WCo7 (space group No. 187), point defect Si_{i} by DFT-r2SCAN (remark: with one W atom pushed out of its site) -> change in cell volume induced by one extra silicon atom 23.0 Å3
cubic spinel CuIn5S8 by DFT-r2SCAN -> ion-clamped dielectric constant (r²SCAN) 7.43
Sr7Cu8FeO16 (space group Fmm2) by r²SCAN+U -> ρ 5.72 g/cm^3, energy relative to the most stable decomposition products 80 meV atom⁻¹
ZrTi2Co (space group No. 123) by DFT-r2SCAN -> mean atomic volume 17 Å^3/atom
BaSi2O2N2 (space group No. 60) by DFT-HSE06 -> computed electronic band gap 4.4 eV; vs lab value: BaSi2O2N2 (phase not stated): band gap 6.6 eV
BeSiSb2 (space group I-42d), (100) surface by r²SCAN+rVV10 -> ionization energy 5.2 eV
Nb2Mn3Si (space group No. 194) by DFT-r2SCAN (remark: the magnetic order is undecided) -> largest site-resolved magnetic moment 2.11 μ_B, μ0M 0.00 T, magnitude of the spin polarisation of the Fermi-level density of states 0.00 %, energy of the lowest non-ferromagnetic order relative to the ferromagnetic state -42 meV per magnetic atom
alpha-manganese monoarsenide by the RPA on formation and cohesion (on r²SCAN's orbitals) (remark: from α-Mn and grey As) -> formation energy from exact exchange plus RPA correlation (EXX+RPA) -0.37 eV atom⁻¹; vs lab value: formation enthalpy -56.9 kJ/mol, or -0.295 eV per atom
CsSc(SeO3)2 (space group No. 62) by DFT-HSE06 -> computed direct gap Eg^dir 5.88 eV; vs lab value: optical gap 5.2 eV (298 K, UV-vis diffuse reflectance)
RhGe (space group Pnma), (011) surface by DFT-r2SCAN -> r²SCAN adsorption energy of N 1.23 eV, r²SCAN adsorption energy of O 1.20 eV, nitrogen adsorption energy minus oxygen adsorption energy with the r2SCAN meta-GGA functional 0.03 eV
Fe14InSn (space group No. 123) by DFT-r2SCAN -> mean atomic volume 13 Å^3/atom
SnBi (space group No. 119), (100) slab by RPBE -> surface energy σ 0.2 J m-2
Cu5Au (space group No. 65), (131) slab by the study of adsorption in HSE06+D4 (starting from r²SCAN's structures) -> H adsorption energy (HSE06+D4) -0.34 eV, S adsorption energy (HSE06+D4) -1.44 eV, HSE06-D4 adsorption energy of H relative to that of S 1.09 eV
antimony(III) bromide (SbBr3) (space group No. 62), (010) slab by r²SCAN+rVV10 -> surface energy σ 0.1 J m-2
Cs3FeO3 (space group No. 14) by DFT-HSE06 -> computed electronic band gap 3.3 eV
chalcopyrite MgSiP2 (space group I-42d), gap: HSE06, wavelength: 589, thickness: 500 by HSE06 (with r²SCAN's spin-orbit coupling added) -> computed band gap with SOC 1.96 eV, computed difference between the minimum direct and fundamental band gaps including spin–orbit coupling 0.00 eV; vs lab value: band gap 2.03 eV (chalcopyrite, 298 K, pseudodirect, E perpendicular to c, photoconductivity)
Ba24Pt3Ti20SnO72 (space group No. 156) by DFT-r2SCAN -> mean atomic volume 13 Å^3/atom
Rh3B (space group No. 63), (010) slab by DFT-r2SCAN -> surface energy σ 2.0 J m-2
Na8SnSb4 (space group No. 227), (331) slab by r²SCAN+rVV10 -> surface energy σ 0.4 J m-2
Bi2OSe2 (space group No. 129) by vdW-DF-cx -> mean atomic volume 24 Å^3/atom
Mn5Si3-type Y5Si3, (11-22) slab by r²SCAN+rVV10 -> surface energy σ 1.4 J m-2
Ru2VIn (space group No. 225) by DFT-HSE06 -> formation energy per atom -0.3 eV atom⁻¹
GaAlBi2 (space group No. 122), face: (1 1 6) by r²SCAN+rVV10 (remark: 69% if the elements aren't told apart) -> Wulff area fraction of the main facet family 54 %
chalcopyrite copper gallium selenide, point defect V_{Cu}[0], μ_Cu at the Cu-rich limit by DFT-r2SCAN -> defect formation energy 0.2 eV
ZrGeO4 (space group I41/a), neutral O vacancy by r²SCAN with the RPA's correction -> V_O formation energy (RPA-corrected) 4.52 eV
barium diazide (Ba(N3)2) (space group No. 11) by r²SCAN+rVV10 -> bulk elastic modulus 42 GPa; vs lab value: bulk modulus 42 GPa
TiVTc2 (space group Fm-3m) by DFT-r2SCAN -> shear modulus μ 100 GPa, tensile modulus 264 GPa
Nb4WSi3 (space group No. 140), (411) slab by DFT-r2SCAN -> surface energy σ 2.5 J m-2
Ca16LaZr15O48 (space group No. 2) by r²SCAN0 (remark: the magnetic order is undecided) -> magnetization M 0.0 μ_B/atom
SrLaMgTaO6 (space group Pc) by DFT-r2SCAN -> static dielectric constant for point-charge screening 24.4
Hf2NbGe2 (space group No. 127) by r²SCAN+rVV10 -> bulk elastic modulus 162 GPa
Sr2V3O9 (space group Cc), (010) surface by r²SCAN+U -> E_ads(H2O) on a metal or metalloid ion -1.01 eV, E_ads(CO) on a metal or metalloid ion -0.35 eV, CO adsorption energy minus H2O adsorption energy on a metal/metalloid cation 0.66 eV